First-principles data

Crystal  Symmetry  Case  Method  Calculated band gap [eV]  measured
NaNbO3  R3c  +1.5% uniaxial strain along [0001], other dimensions held  PBE  2.9  unstrained NaNbO3 (Pbcm): band gap 3.78 eV (295 K, spectroscopic ellipsometry)
MgCdSnGeO6  R3  +3% biaxial strain in the (0001) plane  PBE0@PBE  3.6  -
SiGe5N8  Pm  +3% biaxial strain in the (001) plane, other dimensions held  PBE  1.5  -
GeSi2O6  C222, no. 21  -  HSE06@PBE  6.7  -